Simulation summary

We ran DFT (r2SCAN) on Cu2Al2S3Te (C2) (+0.75% biaxial strain in the (100) plane) and found that its static dielectric constant is 8.8.
When Sn9C (R3m) is calculated with SevenNet-l3i5 (machine-learned potential) (remark: without LO-TO splitting), the highest zone-center phonon is 485 cm⁻¹.
We ran MGGAC on rhombohedral NbLiO3 (No. 161) and found that its calculated smallest direct gap is 4.221 eV. In experiments on it, the smallest direct gap is 4.12 eV (optical absorption).
When ordered ZrAgAl0.75Ga0.25 (No. 44) is calculated with SevenNet-l3i5 (machine-learned potential), the bulk modulus is 106 GPa.
We ran DFT (r2SCAN) on AuPd2 (No. 15) and found that its density is 14.32 g/cm³, its mean distance to the nearest neighbour is 2.774 Å, its lattice constant a is 8.350 Å, its lattice constant b is 4.873 Å, its lattice constant c is 5.460 Å and its β of the conventional cell is 121.2 °.
When Ba4AsBiO (No. 107) is calculated with hybrid DFT (HSE06), the electron effective mass is 0.25 electron masses.
We ran mBJ on ordered Ge0.25Si0.75C (No. 115) (-1.5% strain applied along the [001] axis) and found that its calculated smallest direct gap is 2.313 eV.
When In2BaP2 (No. 194) is calculated with evGW@r²SCAN, the calculated band gap is 0.74 eV.